DFT results

cubic RhSr2 (Fm-3m)
functional: PET-OMat-S (machine-learned potential)
atomic volume: 33.0 Å³ per atom

TaCuNiPd (Pmm2), 2 + 2 superlattice
functional: DFT (PBEsol)
atomic volume: 13.3 Å³ per atom

tetragonal YLaC4 (P4/nmm), 2/2 SL
functional: DFT (PBEsol)
atomic volume: 15.0 Å³ per atom

monoclinic Al2Ag4SrBa (C2/m), 2/2 SL
functional: PET-OMat-S (machine-learned potential)
atomic volume: 25.5 Å³ per atom

rhombohedral SnCeO4 (R-3m), 2/2 SL
functional: HSE06 hybrid DFT
atomic volume: 12.0 Å³ per atom

SiGeO4 (P2221), 4 + 4 superlattice
functional: PET-MAD-S 1.6 (machine-learned potential)
atomic volume: 15.3 Å³ per atom

Ni6CuAu (P2/c), 2 + 2 superlattice
functional: MACE-MPA-0 (machine-learned potential)
atomic volume: 11.9 Å³ per atom

Os2MnCoSn8 (P422), 1 + 1 superlattice
functional: SevenNet-0 (machine-learned potential)
atomic volume: 20.0 Å³ per atom

monoclinic Sn2Au2Ca (C2/m)
functional: r2SCAN meta-GGA
atomic volume: 24.4 Å³ per atom

cubic InCdZr6 (Pm-3), 1/1 SL
functional: r2SCAN meta-GGA
atomic volume: 22.3 Å³ per atom

tetragonal Cd4S2SeTe (I-4)
functional: SevenNet-0 (machine-learned potential)
atomic volume: 29.4 Å³ per atom

orthorhombic PtNiNb2 (Pmm2), 3/3 SL
functional: PET-OMat-S (machine-learned potential)
atomic volume: 15.6 Å³ per atom

Ta4W2TiAl (P4/mmm), 1 + 1 superlattice
functional: MS-B86bl
atomic volume: 16.9 Å³ per atom

tetragonal NiRuVHf (P4mm)
functional: r2SCAN meta-GGA
atomic volume: 14.5 Å³ per atom

orthorhombic Pd2V (Immm)
functional: r2SCAN meta-GGA
atomic volume: 14.2 Å³ per atom
measured: volume = 14.18 Å³/atom (diffraction)

tetragonal In2Al2CoFe3 (P4mm), 2/2 SL
functional: SevenNet-l3i5 (machine-learned potential)
atomic volume: 13.6 Å³ per atom

rhombohedral HgCdC2N4 (R-3m), 1/1 SL
functional: DFT-LDA
atomic volume: 13.0 Å³ per atom

hexagonal FeZr6Se2 (P-62m)
functional: rVV10
atomic volume: 19.9 Å³ per atom

orthorhombic Ir2CaSrO6 (Amm2), 1/1 SL
functional: SevenNet-l3i5 (machine-learned potential)
atomic volume: 12.2 Å³ per atom

V4W2MnFe (Pmm2)
functional: DFT (PBEsol)
atomic volume: 12.9 Å³ per atom

tetragonal Al2NbTi (P4/mmm), 3/3 SL
functional: BEEF-vdW
atomic volume: 16.5 Å³ per atom

orthorhombic Ti2SrBaO6 (Pmm2), 2/2 SL
functional: r2SCAN meta-GGA
atomic volume: 12.5 Å³ per atom

monoclinic Li2Se2AsPS2 (Pm), 1/1 SL
functional: DFT-LDA
atomic volume: 18.4 Å³ per atom

tetragonal Ga2Se2S (I41md)
functional: DFT (PBEsol)
atomic volume: 27.4 Å³ per atom